{"compound": "FeCr(PO4)2", "space_group": "C2/m, monoclinic", "method": "r2SCAN+U", "modulus of elasticity in shear [GPa]": 81, "Young's modulus E [GPa]": 198}
{"compound": "In6Sb2As3P", "space_group": "P1", "method": "the study of doping limits (r2SCAN+rVV10, against HSE06's band edges)", "p-type doping limit above the VBM [eV]": -0.64}
{"compound": "ordered Ge0.75Si0.25O2", "space_group": "P2_1/c, monoclinic", "method": "r²SCAN", "vertical energy gap from the conduction band edge to the next band up [eV]": 2.40, "smallest energy separation to the next band among states near the valence band maximum [eV]": 0.30, "smallest principal effective mass of holes [m_0]": 1.20, "effective hole mass mh* along the direction of largest mass [m_0]": 1.89, "absolute VBM offset between spin channels [eV]": 0.00, "splitting between the top two valence bands at the VBM [eV]": 0.61}
{"compound": "Ag2BeSiSe4", "space_group": "I-4, tetragonal", "method": "r2SCAN+rVV10", "modulus of elasticity in shear [GPa]": 16, "Young's modulus E [GPa]": 44}
{"compound": "SrLuMgGa2S6F", "space_group": "P312, trigonal", "system": "(2-1-11)-oriented surface", "method": "r2SCAN+rVV10", "surface energy γ [J/m²]": 0.65}
{"compound": "EuB2O4", "space_group": "Pbcn, orthorhombic", "method": "r²SCAN", "K0 [GPa]": 77}
{"compound": "BaZn2Al2N4", "space_group": "P4/m, tetragonal", "method": "r²SCAN", "D_calc [g/cm³]": 5.57, "signed distance to the hull of all other phases (positive above) [meV atom⁻¹]": 71, "cohesive energy (E_coh) [eV per atom]": 4.38}
{"compound": "RbLi2Sc3O6", "space_group": "R3m, rhombohedral", "method": "HSE06", "computed minimum direct energy gap [eV]": 5.93}
{"compound": "Zr2Si3", "space_group": "Pmmn", "system": "(112) surface", "method": "PBEsol", "surface energy γ [J/m²]": 1.79}
{"compound": "RbSc3Zr4B12O2", "space_group": "P-6m2, hexagonal", "method": "r²SCAN", "K0 [GPa]": 190}
{"compound": "Sc3Co", "space_group": "Pnma, orthorhombic", "method": "r²SCAN", "computed energy band gap [eV]": 0.00}
{"compound": "Sr3GeO", "space_group": "Pnma", "method": "r2SCAN+rVV10", "formation enthalpy [eV per atom]": -1.64}
{"compound": "TiTaC2", "space_group": "I4_1/amd, tetragonal", "system": "temperature: 1600", "method": "PET-MAD corrected by r2SCAN, by classical dynamics", "mean linear thermal expansion coefficient from 300 to 1600 K by molecular dynamics with a DFT-corrected potential [×10⁻⁶ K⁻¹]": 7.9}
{"compound": "Sr4Bi6Se13", "space_group": "P2_1/m, monoclinic", "method": "r2SCAN+rVV10", "mean atomic volume [Å³ per atom]": 29.0, "measured": "volume 28.90 Å³/atom (293 K, diffraction)"}
{"compound": "CuIrTe4", "space_group": "P2/m", "system": "(101) surface", "method": "r2SCAN+rVV10", "surface energy γ [J/m²]": 0.47}
{"compound": "Pd20Sn13", "space_group": "C2, monoclinic", "method": "r²SCAN", "K0 [GPa]": 133}
{"compound": "Ba2La14Al4O5Te2", "space_group": "I4/mmm, tetragonal", "method": "r2SCAN+rVV10", "surface energy γ of the lowest-energy face in its most stable termination [J/m²]": 0.42}
{"compound": "Nowotny–Juza LiMgAs", "method": "G₀W₀@r2SCAN (with r2SCAN's spin-orbit coupling added)", "computed min. direct gap (G0W0, incl. SOC) [eV]": 2.95, "lowest direct bandgap relative to the fundamental bandgap (one-shot GW with spin-orbit interaction) [eV]": 0.50}
{"compound": "InGa2Te3", "space_group": "C2/m, monoclinic", "method": "r2SCAN+rVV10", "formation enthalpy [eV per atom]": -0.40}
{"compound": "Pt4Ge2SiB", "space_group": "P2_1, monoclinic", "method": "PBEsol", "net spin moment [μB/atom]": 0.00}
{"compound": "Ag2AuSn", "space_group": "Pmmn, orthorhombic", "method": "PBEsol", "modulus of elasticity in shear [GPa]": 24, "Young's modulus E [GPa]": 67}
{"compound": "TiWFe4Al2", "space_group": "I4_1/amd, tetragonal", "method": "r²SCAN", "mean atomic volume [Å³ per atom]": 12.1}
{"compound": "Sc2ZrNi2", "space_group": "C2/m", "method": "r²SCAN", "modulus of elasticity in shear [GPa]": 29, "Young's modulus E [GPa]": 79}
{"compound": "Ti(IO3)4", "space_group": "P-1, triclinic", "system": "(0 0 1)-oriented surface", "method": "HSE06, as a correction to r2SCAN+rVV10", "ionization potential from the HSE06 hybrid functional [eV]": 8.61, "EA (HSE06) [eV]": 4.86}